First-principles data

[r2SCAN meta-GGA] Hg1 Mg2 S6 Zn3 in No. 156: reciprocal of the direction-averaged inverse hole effective mass = 0.569 m₀
[r2SCAN meta-GGA] Hf1 N1 Nb1 O3 in No. 4, -0.5% biaxial strain in the (001) plane: theoretical band-gap energy = 2.90 eV
[PW91] Ge2SSe3 in C2 (remark: doubtful: it includes the strain energy of another functional's geometry): heat of formation = -0.26 eV/atom
[MACE-MPA-0 (machine-learned potential)] NiSn8Sb in C222: heat of formation = -0.01 eV/atom
[r2SCAN meta-GGA] PtNi3Si4 in Amm2 (remark: doubtful: it includes the strain energy of another functional's geometry): heat of formation = -0.44 eV/atom
[optB88-vdW] N3 Nb1 Ti2 in No. 139: density of states N(E) averaged over approximately EF ± 0.2 eV = 0.428 states/eV per atom
[DFT (PBEsol)] Co1 O2 Zn1 in No. 156, -2% biaxial strain in the (0001) plane (remark: not the ground state; doubtful: the average over energy may be far from the value at the Fermi level itself, and can even change the other way): density of states N(E) averaged over approximately EF ± 0.2 eV = 0.510 states/eV per atom
[PBEsol+U] Hf2 O8 Sn1 Zr1 in No. 25: me* = 0.43 m₀
[MACE-MPA-0 (machine-learned potential)] B2 Co1 Fe1 in No. 119, -1% uniaxial strain along [100]: atomic volume = 7.8 Å^3/atom
[DFT (PBE)] B1 In5 N6 in No. 8 (remark: doubtful: the gap is so narrow that the bands may be crossed or inverted): theoretical smallest valence-to-conduction band gap at the same k-point = 0.050 eV
[SevenNet-l3i5 (machine-learned potential)] C2 N3 Nb5 in No. 166: lowest optical-branch frequency at the BZ center (negative for an imaginary mode) = 78.90 cm-1
[DFT (PBEsol)] Hf1 Si4 Ti1 in No. 38: a = 3.601 Å, unit-cell edge length b = 3.589 Å, lattice parameter c = 13.93 Å, calculated density = 6.248 g cm⁻³, ⟨dNN⟩ = 2.524 Å
[r2SCAN meta-GGA] rutile HfO2: heat of formation = -3.89 eV/atom; vs observed: HfO2 (phase not stated): formation enthalpy = -1140 kJ/mol (298 K)
[PBE+D3(BJ)] trigonal Te in P3121, +3% shear strain between [1-100] and [0001] (remark: without LO-TO splitting): ω_max(Γ) = 131 cm-1; vs observed: unstrained Te (trigonal, P3121): highest zone-centre phonon = 140 cm⁻¹ (300 K, Raman scattering)
[GFN1-xTB (tight binding)] S1 Se1 W1, freestanding sheet, +0.8% biaxial strain in its plane: strain-induced change in total energy = 1.574 meV per atom, mean normal membrane stress (tension positive) = 1.012 N/m
[DFT (PBEsol)] Co1 Cu1 Nb1 in No. 74, +0.8% biaxial strain in the (001) plane: atomic volume = 12.9 Å^3/atom
[DFT (PBEsol)] Al1 Bi2 In1 in No. 160, +1.6% biaxial strain in the (0001) plane (remark: doubtful): density of states N(E) averaged over approximately EF ± 0.2 eV = 0.049 states/eV per atom
[r2SCAN meta-GGA] Al1 N3 Sc1 Y1 in No. 156 (remark: doubtful: it includes the strain energy of another functional's geometry): heat of formation = -1.68 eV/atom
[GLLB-SC] β-P4S5, at 2 GPa: theoretical smallest valence-to-conduction band gap at the same k-point = 3.463 eV
[PET-OMat-S (machine-learned potential)] Co7 Fe3 Mn2 in No. 69: lowest optical-branch frequency at the BZ center (negative for an imaginary mode) = 118.6 cm-1
[revTPSS] C1 Hf1 N1 Ta1 in No. 156, P3m1 order with 25% unlike pairs: density of states N(E) averaged over approximately EF ± 0.4 eV = 0.603 states/eV per atom
[DFT-LDA] As4 B1 In3 in No. 6, +3% uniaxial strain along [010]: atomic volume = 23.8 Å^3/atom
[MACE-MPA-0 (machine-learned potential)] Ag1 Co1 F6 K2 in No. 225 (remark: without LO-TO splitting): ω_max(Γ) = 389 cm-1
[AM05] Bi2 Fe1 O6 Ru1 in No. 146: atomic volume = 12.2 Å^3/atom
[MACE-MPA-0 (machine-learned potential)] Nb1 Se4 V1 in No. 187 (remark: doubtful: it includes the strain energy of another functional's geometry): heat of formation = -0.74 eV/atom
[DFT (PBEsol)] In1 Sb1 Te3, freestanding sheet: ⟨dNN⟩ = 2.961 Å, vertical distance between the top and bottom atoms = 7.057 Å, a = 4.244 Å, average In-site bond length (6 nearest neighbors) = 2.993 Å
[DFT (PBE)] Ag5 In3 in No. 6: heat of formation = 0.00 eV/atom
[DFT (PBEsol)] Ge1 Si5 W3 in No. 8, -1.5% uniaxial strain along [010] (remark: doubtful): density of states N(E) averaged over approximately EF ± 0.2 eV = 0.105 states/eV per atom
[r2SCAN meta-GGA] Ga8SnGeO16 in P-1, -3% biaxial strain in the (010) plane: me* = 0.29 m₀
[DFT (PBE)] S2 Se2 Ti1 W1, freestanding sheet (remark: doubtful: it includes the strain energy of another functional's geometry): heat of formation = -0.82 eV/atom
[DFT (PBE)] B2 N1 P1 in No. 156 (remark: without LO-TO splitting): ω_max(Γ) = 954 cm-1
[DFT-LDA] Ni4SiGe3 in Pmn21, +1.5% uniaxial strain along [001]: density of states N(E) averaged over approximately EF ± 0.4 eV = 0.306 states/eV per atom, uniaxial tensile stress (negative in compression) = 2.098 GPa